First-principles data

## 3R-MoSe2 (space group R3m), sheet, 1 layer
PBE+D3(BJ) results
cleavage energy: 0.55 J/m²

## γ-TiCu
GGA-PBE results
volume: 14.4 Å³ per atom
experiment: volume = 14.22 Å³/atom (diffraction)

## tetragonal calcium metastannate (space group I4/mcm, No. 140)
GGA-PBE results
volume: 12.9 Å³ per atom
experiment: CaSnO3 (Pm-3m): volume = 10.97 Å³/atom (diffraction)

## ZrRuNiSi2 (space group I-4m2), (100) surface, 5.8 Å film
SevenNet-0 (machine-learned potential) results
surface energy: 1.73 J/m²

## ScGe2SbS5 (space group P3m1), sheet, 2 layers
rev-vdW-DF2 results
cleavage energy: 0.44 J/m²

## GeSi4C4Sn (space group R3m)
GGA-PBEsol results
formation energy: 0.26 eV per atom

## trigonal NiAgIn$_3$ (space group P3m1, No. 156), (11$\bar{2}$0) slab, thickness t = 4.6 Å
LDA results
density of states within about 0.2 eV of the Fermi level: 0.588 states/eV per atom

## Pt2Mo-type VNi2 (space group Immm), (010) surface, 8.8 Å film
GGA-PBE results
density of states within about 0.2 eV of the Fermi level: 1.265 states/eV per atom

## rhombohedral yttrium sesquioxide (space group R$\bar{3}$c, No. 167), Hg$_{\mathrm{Y}}$, 1 out of 12
GGA-PBEsol results
net spin moment of the cell: 1 μB
largest spin moment on one atom: 0.132 μB

## GeSi3C (space group P1), B substituting for C (next to 3 Ge and 1 Si), 1 in 6
GGA-PBEsol results
density of states within about 0.4 eV of the Fermi level: 0.093 states/eV per atom

## ZrTaN2 (space group P-6m2)
revPBE results
density of states within about 0.4 eV of the Fermi level: 0.358 states/eV per atom

## thallium indium sulfide-II, Cu$_{\mathrm{i}}^{0}$, 28-atom supercell
GGA-PBEsol results
calculated widest gap near the Fermi level: 0.259 eV
calculated gap between filled and empty levels: 0.000 eV
experiment: undoped TlInS2 (layered, C2/c): band gap = 2.28 eV (fundamental absorption edge)

## rhombohedral zinc metasilicate (space group R3c, No. 161)
SevenNet-l3i5 (machine-learned potential) results
formation energy: -1.99 eV per atom
experiment: ZnSiO3 (phase not stated): formation enthalpy = -1262 kJ/mol

## Tl2As2TiS6 (space group P-3), (10-10) surface, 5.7 Å film
GGA-PBE results
mean distance to the nearest neighbour: 2.440 Å
distance between the film's outermost nuclei: 4.712 Å
shortest distance between two atoms: 2.271 Å

## Pd2GaSb (space group Pmn21), (100) surface, 3.7 Å film
GGA-PBEsol results
mean distance to the nearest neighbour: 2.453 Å
distance between the film's outermost nuclei: 2.700 Å
shortest distance between two atoms: 2.389 Å

## trigonal HfZrTiN$_3$ (space group P3m1, No. 156), C$_{\mathrm{i}}^{0}$, 24-atom supercell
GGA-PBEsol results
density of states within about 0.4 eV of the Fermi level: 0.295 states/eV per atom

## ZrTiCu2 (space group P4/mmm)
GGA-PBEsol results
magnetic moment: 0.01 μB per atom

## tetragonal RuCuAl$_4$ (space group I422, No. 97)
LDA results
formation energy: -0.30 eV per atom

## cubic TiAgZn$_3$P$_4$ (space group P$\bar{4}$3m, No. 215), Te$_{\mathrm{P}}$, 1 out of 16
r²SCAN results
remark: doubtful
density of states within about 0.4 eV of the Fermi level: 0.315 states/eV per atom

## orthorhombic PtPdGe$_2$ (space group Pmn2$_1$, No. 31)
MACE-MPA-0 (machine-learned potential) results
shear modulus (Hill average): 42.99 GPa
Young's modulus (Hill average): 116.1 GPa

## orthorhombic Na$_4$AgCl$_5$ (space group Immm, No. 71)
GGA-PBE results
volume: 22.7 Å³ per atom

## WP2 (space group Cmc21), (010) surface, 5.6 Å film
LDA results
density of states within about 0.2 eV of the Fermi level: 0.830 states/eV per atom

## tetragonal dinickel boride (space group I4/mcm, No. 140)
r²SCAN results
density of states within about 0.4 eV of the Fermi level: 0.619 states/eV per atom

## rhombohedral Al$_5$P$_3$As$_2$ (space group R3m, No. 160)
GGA-PBEsol results
hole mass (harmonic mean over directions): 0.340 m_e
shear modulus (Hill average): 43.13 GPa
Young's modulus (Hill average): 109.8 GPa
elastic constant C11: 146.9 GPa
elastic constant C12: 52.26 GPa

## orthorhombic Ag$_{11}$CuSn$_4$ (space group Fmm2, No. 42), V$_{\mathrm{Sn}}^{0}$ (site 1 of 2), 32-atom supercell
optB86b-vdW results
density of states within about 0.4 eV of the Fermi level: 0.278 states/eV per atom

## cubic AuIn$_2$ (space group Fm$\bar{3}$m, No. 225), (111) slab, thickness t = 11.3 Å
PET-OMat-S (machine-learned potential) results
surface energy: 0.45 J/m²

## trigonal SnSi$_2$Ge$_3$ (space group P3m1, No. 156), V$_{\mathrm{Sn}}^{0}$, pure-element reservoirs, 24-atom supercell
GGA-PBEsol results
remark: doubtful: it includes the strain energy of another functional's geometry
formation energy: 2.20 eV

## hexagonal rhodium monoboride, (10$\bar{1}$0) slab, thickness t = 11.6 Å
GGA-PBEsol results
density of states within about 0.2 eV of the Fermi level: 0.205 states/eV per atom

## ThNi, (100) film, about 14 Å thick
r²SCAN results
density of states within about 0.2 eV of the Fermi level: 0.861 states/eV per atom

## β-BaCu$_2$S$_2$, (100) slab, thickness t = 7.7 Å
GGA-PBE results
electron affinity: 3.19 eV

## monoclinic HCrO$_2$ (space group Pm, No. 6)
PBE+U results
largest spin moment on one atom: 2.877 μB

## Si2SnGe (space group P-4m2), Al substituting for Si, 6.25% Al
GGA-PBE results
lattice constant a: 4.125 Å
lattice constant c: 5.878 Å
mean distance from the doped site to its 4 nearest neighbours: 2.570 Å
change in volume per atom: 0.544 %